DFT results

PBEsol predicts that Ba2ScAsS5O [#107] has an atomic volume of 21.2 Å³/atom.
PET-OMAD-S+D3(BJ) (machine-learned potential) gives Ba4SSe3 [#65] (-2.4% isotropic strain within the (100) plane) an atomic volume of 32.2 Å³/atom.
GFN1-xTB (tight binding) gives B4PAs2Sb [#25] (-0.5% isotropic strain within the (100) plane) an atomic volume of 13.5 Å³/atom.
r2SCAN predicts that RbCu3OSe [#156] has an atomic volume of 23.1 Å³/atom.
r2SCAN+SOC predicts that Ga5PSb4 [R3m] has an atomic volume of 27.1 Å³/atom.
SevenNet-0 (machine-learned potential) predicts that Sr2CdAgIn2 [#8] has an atomic volume of 29.1 Å³/atom.
As measured, unstrained TiO2 (P42/mnm) has a volume of 10.41 Å³/atom (diffraction). PBEsol gives TiO2(B) (+0.5% [010] uniaxial strain) an atomic volume of 11.8 Å³/atom.
When unstrained AgAuCl4 (C2/c) is measured, the volume is 24.88 Å³/atom (diffraction). PET-OMAD-S+D3(BJ) (machine-learned potential) gives AgAuCl4 [#15] (-1% isotropic strain within the (001) plane) an atomic volume of 22.0 Å³/atom.
SG4 gives Ta10NiPt [#12] an atomic volume of 16.9 Å³/atom.
PBEsol gives HgSiS [#31] an atomic volume of 20.5 Å³/atom.
r2SCAN+D3(BJ)-ATM predicts that MgB2SiN4 [#121] has an atomic volume of 8.0 Å³/atom.
LDA predicts that FeCuS [#129] has an atomic volume of 12.2 Å³/atom.
MACE-MPA-0 (machine-learned potential) predicts that CdCoOS [#129] (remark: doubtful: it relaxed to a cell whose proportions differ from the given one's by over 8%) has an atomic volume of 17.8 Å³/atom.
SevenNet-0 (machine-learned potential) gives In5AlSb6 [R3] an atomic volume of 35.5 Å³/atom.
GFN1-xTB (tight binding) gives SnGe7 [#121] an atomic volume of 25.1 Å³/atom.
As measured, unstrained GaS (P63/mmc) has a volume of 21.57 Å³/atom (diffraction). PET-MAD-S 1.6+D3(BJ) (machine-learned potential) predicts that beta-GaS [P63/mmc] (+0.75% uniaxial strain along [0001]) has an atomic volume of 21.4 Å³/atom.
SevenNet-l3i5 (machine-learned potential) gives RbHS [Cmcm] (-2% biaxial strain in the (001) plane) an atomic volume of 26.9 Å³/atom.
HISS predicts that KRbCrH5 [#47] (remark: not the ground state) has an atomic volume of 16.9 Å³/atom.
PBEsol predicts that BeCdZn2Se4 [#8] has an atomic volume of 22.2 Å³/atom.
In the lab, Ca2NH (Fd-3m) shows a volume of 16.28 Å³/atom (293 K, diffraction). SOGGA gives Ca2NH [#160] an atomic volume of 15.9 Å³/atom.
MS-B86bl predicts that CaPt4Ag [F-43m] has an atomic volume of 17.6 Å³/atom.
PBEsol predicts that SrCu2SiS3Se [P1] has an atomic volume of 20.5 Å³/atom.
PBEsol predicts that delafossite PdCoO2 (under 2.5 GPa pressure) has an atomic volume of 10.0 Å³/atom.
PBEsol+D3(BJ)+SOC gives NaYSSe [R3m] an atomic volume of 22.3 Å³/atom.
r2SCAN predicts that Ta3NbMn2 [#42] has an atomic volume of 15.8 Å³/atom.
EAM (force field) predicts that TiW6 [R-3m] has an atomic volume of 16.1 Å³/atom.
BEEF-vdW predicts that NaSr2InI2Br4 [#1] has an atomic volume of 41.6 Å³/atom.
r2SCAN predicts that Ga3AlN4 [#215] (+0.8% isotropic strain within the (001) plane) has an atomic volume of 11.3 Å³/atom.
r2SCAN gives CaZn5As4 [P-3m1] an atomic volume of 19.6 Å³/atom.
r2SCAN predicts that GeSi3 [P3m1] has an atomic volume of 20.7 Å³/atom.
SevenNet-l3i5 (machine-learned potential) predicts that HfCo4Pt [#216] has an atomic volume of 13.0 Å³/atom.
SevenNet-0 (machine-learned potential) gives VTlF3 [#221] an atomic volume of 15.9 Å³/atom.